First-principles data

1. RbLaGe(CN2)4 (I-4): r2SCAN shifted to the HSE06 gap RI (long-wavelength limit) 1.79, clamped-ion dielectric permittivity ε(∞) 3.21, n(589 nm) 1.83, Δn(λ → ∞) 0.229, birefringence value (Δn) at λ = 589 nm 0.251, νd 31
2. Cs3BaMn2Br9 (P-3m1): r2SCAN+U+rVV10 shifted to the HSE06 gap RI (long-wavelength limit) 1.80, clamped-ion dielectric permittivity ε(∞) 3.25, n(589 nm) 1.84, Δn(λ → ∞) 0.006, birefringence value (Δn) at λ = 589 nm 0.007, νd 30
3. K3BiO3 (I-43m): r2SCAN shifted to the HSE06 gap RI (long-wavelength limit) 1.79, clamped-ion dielectric permittivity ε(∞) 3.22, n(589 nm) 1.85, νd 18, photon energy at which the direct absorption coefficient reaches 1 μm⁻¹ 4.10 eV, calculated absorption edge offset above Eg 0.02 eV
4. Tl3ErI6 (C2): r2SCAN+rVV10 shifted to the HSE06 gap RI (long-wavelength limit) 2.20, clamped-ion dielectric permittivity ε(∞) 4.85, n(589 nm) 2.33, Δn(λ → ∞) 0.102, birefringence value (Δn) at λ = 589 nm 0.131, νd 13
5. Cs2Cd3Br8 (C2/m): r2SCAN+rVV10 shifted to the HSE06 gap RI (long-wavelength limit) 1.80, clamped-ion dielectric permittivity ε(∞) 3.23, n(589 nm) 1.84, Δn(λ → ∞) 0.005, birefringence value (Δn) at λ = 589 nm 0.006, νd 28
6. BaCeAuSe2S (Cmcm): r2SCAN+rVV10 shifted to the HSE06 gap RI (long-wavelength limit) 2.47, clamped-ion dielectric permittivity ε(∞) 6.11, n(589 nm) 2.60, Δn(λ → ∞) 0.055, birefringence value (Δn) at λ = 589 nm 0.068, photon energy at which the direct absorption coefficient reaches 1 μm⁻¹ 2.61 eV
7. C13H10O3S4 (P-1): r2SCAN+rVV10 shifted to the HSE06 gap RI (long-wavelength limit) 2.15, clamped-ion dielectric permittivity ε(∞) 4.63, n(589 nm) 1.73, Δn(λ → ∞) 1.014, birefringence value (Δn) at λ = 589 nm 0.822, photon energy at which the direct absorption coefficient reaches 1 μm⁻¹ 1.30 eV
8. C10H18N4O3 (Cmcm): r2SCAN+rVV10 shifted to the HSE06 gap RI (long-wavelength limit) 1.73, clamped-ion dielectric permittivity ε(∞) 3.00, n(589 nm) 1.78, Δn(λ → ∞) 0.324, birefringence value (Δn) at λ = 589 nm 0.373, νd 22
9. alluaudite-type Na2Fe3(PO4)3: r2SCAN+U shifted to the HSE06 gap RI (long-wavelength limit) 2.06, clamped-ion dielectric permittivity ε(∞) 4.23, n(589 nm) 1.61, Δn(λ → ∞) 0.478, birefringence value (Δn) at λ = 589 nm 0.306, photon energy at which the direct absorption coefficient reaches 1 μm⁻¹ 1.10 eV
10. SnS (P212121): r2SCAN+rVV10 shifted to the HSE06 gap RI (long-wavelength limit) 3.29, clamped-ion dielectric permittivity ε(∞) 10.8, n(589 nm) 4.25, Δn(λ → ∞) 0.189, birefringence value (Δn) at λ = 589 nm 0.606, photon energy at which the direct absorption coefficient reaches 1 μm⁻¹ 1.94 eV; vs experimental value: SnS (Pnma): electronic permittivity = 14 (single crystal, along c, 300 K, oscillator fit to polarised far-infrared reflectivity); SnS (orthorhombic): refractive index = 3.6 (single crystal, infrared, extrapolated to zero wavelength, excluding lattice and free-carrier parts, infrared reflection)
11. Ba3Zn2(BO3)3F (Pnma): r2SCAN shifted to the HSE06 gap RI (long-wavelength limit) 1.71, clamped-ion dielectric permittivity ε(∞) 2.91, n(589 nm) 1.72, Δn(λ → ∞) 0.017, birefringence value (Δn) at λ = 589 nm 0.018, νd 59
12. C10H18O4 (P-1): r2SCAN+rVV10 shifted to the HSE06 gap RI (long-wavelength limit) 1.56, clamped-ion dielectric permittivity ε(∞) 2.44, n(589 nm) 1.57, Δn(λ → ∞) 0.103, birefringence value (Δn) at λ = 589 nm 0.108, νd 72
13. Rb5NpO6 (C2/m): r2SCAN shifted to the HSE06 gap + spin-orbit coupling RI (long-wavelength limit) 1.79, clamped-ion dielectric permittivity ε(∞) 3.20, n(589 nm) 1.83, Δn(λ → ∞) 0.016, birefringence value (Δn) at λ = 589 nm 0.018, νd 22
14. BaYAuTe3 (P21/m): r2SCAN+rVV10 shifted to the HSE06 gap RI (long-wavelength limit) 2.92, clamped-ion dielectric permittivity ε(∞) 8.50, n(589 nm) 3.36, Δn(λ → ∞) 0.116, birefringence value (Δn) at λ = 589 nm 0.158, photon energy at which the direct absorption coefficient reaches 1 μm⁻¹ 1.49 eV
15. RbNaFe2Cl8 (C2/m): r2SCAN+U+rVV10 shifted to the HSE06 gap RI (long-wavelength limit) 1.71, clamped-ion dielectric permittivity ε(∞) 2.92, n(589 nm) 1.76, Δn(λ → ∞) 0.036, birefringence value (Δn) at λ = 589 nm 0.044, νd 16
16. Eu2SeAt2 (R-3m): r2SCAN+rVV10 shifted to the HSE06 gap RI (long-wavelength limit) 2.39, clamped-ion dielectric permittivity ε(∞) 5.69, n(589 nm) 2.42, Δn(λ → ∞) 0.211, birefringence value (Δn) at λ = 589 nm 0.131, photon energy at which the direct absorption coefficient reaches 1 μm⁻¹ 1.92 eV